titanium platinum selenide (TiPtSe₄) (P2/m) was studied in DFT (PBE) (remark: doubtful), where its mean density of states in a window of roughly ±0.2 eV centred on E_F equals 0.277 states/eV per atom.
Pd₃Zn intermetallic (R3̄m) was studied in PET-OMat-S (machine-learned potential), where its volume equals 15.0 A^3/atom.
Hf2Ti3O10 (R-3m) was studied in DFT (PBE), where its calculated direct band gap equals 1.585 eV.
Within PBE+D3(BJ), antimony selenoiodide (Pnma) (-1.2% (100) biaxial strain) is found to have a total energy per atom referenced to zero strain of 1.555 meV atom⁻¹ and a mean biaxial stress (tension positive) of -0.671 GPa.
Ag₂PtZn intermetallic (P4/mmm) was studied in SevenNet-l3i5 (machine-learned potential) (remark: doubtful: it relaxed to a cell whose proportions differ from the given one's by over 8%), where its lowest optical phonon frequency at Γ (imaginary shown as negative) equals 93.22 cm^-1.
Within r2SCAN meta-GGA, magnesium hafnium titanium oxide (Mg₄HfTiO₈) (C2/m) is found to have a ΔE_f of -3.20 eV per atom.
BiCs₂SbO₄ (P1) was studied in DFT (PBEsol) (remark: doubtful), where its hole effective mass m_h* harmonically averaged over directions equals 2.564 m_0.
tungsten molybdenum selenide (W₃MoSe₈) (Pmm2) (under 1.5 GPa pressure) was studied in PBE+D3(BJ), where its calculated direct band gap equals 0.991 eV.
Within rev-vdW-DF2, SnGe3Se4 (Pm) (+3.38% shear strain between [010] and [001]) is found to have a m_e* of 0.23 m_0.
lithium arsenide (P6/mmm) was studied in PET-OMAD-S+D3(BJ) (machine-learned potential), where its c44 equals 1.48 GPa and its Poisson's ratio (Voigt–Reuss–Hill average) equals 0.296.
merenskyite (palladium ditelluride) (same cell size and shape as NiTe₂) was studied in LAK, where its mean density of states in a window of roughly ±0.2 eV centred on E_F equals 0.456 states/eV per atom.
PtZn intermetallic (P6₃/mmc) was studied in revPBE+SOC, where its mean density of states in a window of roughly ±0.2 eV centred on E_F equals 0.290 states/eV per atom.
As measured, Rh2CuO4 (I41/amd) has an ordered moment of 0.56 μB (for Cu, reduced by quantum fluctuations, at 4 K, by neutron diffraction, on a powder). cubic Rh₂CuO₄ (+0.5% (001) biaxial strain) was studied in DFT (PBEsol), where its largest on-site spin moment equals 0.208 Bohr magnetons, its total energy per atom referenced to zero strain equals 0.066 meV atom⁻¹ and its mean biaxial stress (tension positive) equals 0.334 GPa.
Measurements on SnO2 (P42/mnm) find a volume of 11.92 Å³/atom (diffraction). rutile stannic oxide (P4₂/mnm) (initial structure: Imma) was studied in DFT-LDA, where its volume equals 12.2 A^3/atom.
Within PBE+U, Gd₃Pt₄Au₇ intermetallic (Pnnm) is found to have a lattice parameter along the a axis of 9.190 Å, a cell length b of 13.96 Å and a lattice constant c of 4.529 Å.
Within DFT (PBE), CdEuSTe (R3m) is found to have a magnetic moment per atom of 1.75 μ_B/atom.
Within MS2, cubic perovskite cesium tin trichloride is found to have a hole effective mass m_h* harmonically averaged over directions of 0.088 m_0, a G_Hill of 10.38 GPa, a VRH-averaged elastic modulus E of 27.23 GPa, a c11 of 54.13 GPa and a c12 of 8.92 GPa.
Within SevenNet-l3i5 (machine-learned potential), MgSnCd2O4 (C2/m) (at 12 GPa) is found to have a volume of 12.2 A^3/atom.
Within PBE+D3(BJ), TiSSe (P3m1) is found to have a crystallographic density D_x of 4.559 g/cm³, an avg. NN distance r_NN of 2.451 Å, a lattice parameter along the a axis of 3.417 Å, a lattice constant c of 5.723 Å and an average distance from the Ti site to its 6 nearest neighbors of 2.477 Å.
antifluorite potassium hexachlorostannate(IV) (+2.25% (001) biaxial strain) was studied in HSE06 hybrid DFT, where its calculated direct band gap equals 3.760 eV.
In experiments on SrZrO3 (Pnma) at ambient pressure, the volume is 13.79 Å³/atom (diffraction). SrZrO3 (P4mm) (at 9 GPa) was studied in PET-OMat-S (machine-learned potential), where its volume equals 13.8 A^3/atom.
Within optB88-vdW, Mg₂LaNi₉ intermetallic (R3̄m) (+1% (0001) biaxial strain) is found to have a mean density of states in a window of roughly ±0.4 eV centred on E_F of 1.008 states/eV per atom, a spin polarisation of the electronic states near the Fermi level of -18.24 % and a largest on-site spin moment of 0.231 Bohr magnetons.
Na2CO3 (C2/m) was studied in DFT (PBE), where its shortest C–neighbor distance in the first coordination shell equals 1.301 Å and its largest C–ligand distance in the first coordination shell equals 1.302 Å.
Measurements on ZnIn2Se4 (phase not stated) find a band gap of 1.82 eV (single crystal, photoelectric measurements). ZnIn2Se4 (C2) was studied in r2SCAN0, where its calculated bandgap energy equals 2.90 eV.